First-principles data

AlGa2B2N5 (space group No. 160) was studied in DFT-PBEsol, where its hole mass (harmonic mean over directions) equals 0.705 m_e and its median energy of the optical transitions equals 8.847 eV.
RbKSe5 (space group Cm) was studied in N12, where its hole mass (harmonic mean over directions) equals 0.543 m_e.
Within r²SCAN+D4+SOC, C14H9I (space group Pnma) (at 1.5 GPa) (remark: doubtful) is found to have a hole mass (harmonic mean over directions) of 2.548 m_e.
Within DFT (LDA), Sn2As2Te5 (space group No. 164) (remark: doubtful: the gap is so narrow that the bands may be inverted) is found to have a hole mass (harmonic mean over directions) of 0.055 m_e.
Within DFT-r2SCAN, ZnMg4S5 (space group No. 160) (under uniaxial strain of +0.75% in the [11-20] direction) is found to have a hole mass (harmonic mean over directions) of 0.685 m_e, an energy relative to the unstrained cell of 0.236 meV/atom and a uniaxial stress, positive in tension of 0.487 GPa.
TlBi2S4Cl (space group No. 12) (under 1.5 GPa pressure) was studied in DFT-PBEsol, where its hole mass (harmonic mean over directions) equals 0.492 m_e.
Within DFT-PBEsol, PbMg2Se2Te (space group No. 36) (fixed Mg2CdSe2Te cell) is found to have a hole mass (harmonic mean over directions) of 0.771 m_e.
Within DFT-PBEsol, La2Sn2O7 (space group Fd-3m) (-1% uniaxial strain along [001]) is found to have a hole mass (harmonic mean over directions) of 1.041 m_e, an energy relative to the unstrained cell of 0.894 meV/atom and a uniaxial stress, positive in tension of -1.956 GPa.
C7H5NS5 (space group No. 2) was studied in vdW-DF-cx (remark: doubtful: the cells may differ in a second way, such as a distortion that only some of them made, so their differences needn't come from the stated change), where its hole mass (harmonic mean over directions) equals 1.742 m_e.
MgZn3Te4 (space group P-4m2) was studied in DFT-PBEsol, where its hole mass (harmonic mean over directions) equals 0.233 m_e, its shear modulus (Hill average) equals 19.42 GPa, its Young's modulus (Hill average) equals 51.13 GPa, its elastic constant C11 equals 78.32 GPa and its elastic constant C12 equals 22.39 GPa.
Within DFT-PBEsol, NaCsTeSe (space group No. 156) (remark: doubtful: two programs disagree under PBEsol) is found to have a hole mass (harmonic mean over directions) of 1.519 m_e.
Within DFT-r2SCAN, KBrI6 (space group R-3m) (remark: doubtful: it relaxed to a cell whose proportions differ from the given one's by over 8%) is found to have a hole mass (harmonic mean over directions) of 2.119 m_e and a median energy of the optical transitions of 3.236 eV.
Within r²SCAN+D4, C10H12N2O4 (space group No. 2) is found to have a hole mass (harmonic mean over directions) of 2.053 m_e.
ZnBaO2 (space group No. 152) (under uniaxial strain of -1% in the [0001] direction) was studied in DFT-PBEsol, where its hole mass (harmonic mean over directions) equals 2.765 m_e, its energy relative to the unstrained cell equals 0.477 meV/atom and its uniaxial stress, positive in tension equals -0.858 GPa.
Hg2Pb2MgTe5 (space group No. 44) was studied in TPSS, where its hole mass (harmonic mean over directions) equals 0.601 m_e.
BaAu2HfTe4 (space group I222) was studied in DFT-r2SCAN, where its hole mass (harmonic mean over directions) equals 0.495 m_e.
N (space group No. 71) (under 3 GPa pressure) was studied in DFT (LDA), where its hole mass (harmonic mean over directions) equals 2.982 m_e.
Within DFT (LDA), HfBaSb2O8 (space group No. 12) (remark: doubtful) is found to have a hole mass (harmonic mean over directions) of 3.285 m_e.
Within DFT-PBEsol, cubic CaSiO3 perovskite (space group Pm-3m) (-1.5% uniaxial strain along [001]) is found to have a hole mass (harmonic mean over directions) of 0.870 m_e, an energy relative to the unstrained cell of 1.958 meV/atom and a uniaxial stress, positive in tension of -4.579 GPa.
Within DFT-PBEsol, MnRb2I4 (space group No. 139) (remark: not the ground state) is found to have a hole mass (harmonic mean over directions) of 0.357 m_e, a shear modulus (Hill average) of 5.46 GPa, a Young's modulus (Hill average) of 14.60 GPa, an elastic constant C11 of 27.83 GPa, an elastic constant C12 of 6.88 GPa and an elastic constant C13 of 9.52 GPa.
CCl3F3Si (space group C2/m) (+1.6% uniaxial strain along [100]) was studied in rVV10 (remark: doubtful), where its hole mass (harmonic mean over directions) equals 2.477 m_e.
Within r²SCAN+rVV10, C16H4F6P2O2 (space group No. 2) (remark: doubtful) is found to have a hole mass (harmonic mean over directions) of 2.402 m_e.
CdAg3KC6N6 (space group No. 149) (biaxially strained by +1% in the (0001) plane) was studied in DFT-r2SCAN, where its hole mass (harmonic mean over directions) equals 0.934 m_e, its energy relative to the unstrained cell equals -0.029 meV/atom and its mean in-plane stress, positive in tension equals 0.147 GPa.
Within r²SCAN+D3(BJ), C17H22B10 (space group P-1) (at 0.5 GPa) (remark: doubtful: the cell isn't fully relaxed) is found to have a hole mass (harmonic mean over directions) of 4.213 m_e.
Within rVV10, C20H10N2 (space group P-1) is found to have a hole mass (harmonic mean over directions) of 3.087 m_e.
chalcopyrite CuGaTe2 (space group I-42d) was studied in DFT (LDA), where its hole mass (harmonic mean over directions) equals 0.120 m_e. Experiment gives CuGaTe2 (I-42d) a hole mass of 0.65 m_e (powder, doped, 300 K, density-of-states mass from measured Seebeck and Hall data).
AsOF (space group No. 9) (biaxially strained by +3% in the (100) plane) was studied in DFT-r2SCAN, where its hole mass (harmonic mean over directions) equals 1.699 m_e.
Within DFT (LDA), In2O3 (space group No. 36) (remark: doubtful) is found to have a hole mass (harmonic mean over directions) of 2.267 m_e.
Bi2WO6 (space group C2/m) (-3% biaxial strain in the (100) plane) was studied in DFT-r2SCAN, where its hole mass (harmonic mean over directions) equals 1.948 m_e and its mean in-plane stress, positive in tension equals -8.616 GPa.
In3Ra2BaSi3H3 (space group No. 146) was studied in DFT-PBEsol, where its hole mass (harmonic mean over directions) equals 0.132 m_e, its shear modulus (Hill average) equals 32.91 GPa, its Young's modulus (Hill average) equals 79.35 GPa, its elastic constant C11 equals 112.6 GPa and its elastic constant C12 equals 30.69 GPa.
Within HLE17, HgPbBaO2Cl2 (space group No. 8) (fixed BaPbHgO2Br2 cell) (remark: doubtful) is found to have a hole mass (harmonic mean over directions) of 3.121 m_e.
Within DFT-PBEsol, OsMo2Te4 (space group No. 2) (remark: doubtful: the gap is so narrow that the bands may be inverted) is found to have a hole mass (harmonic mean over directions) of 0.562 m_e.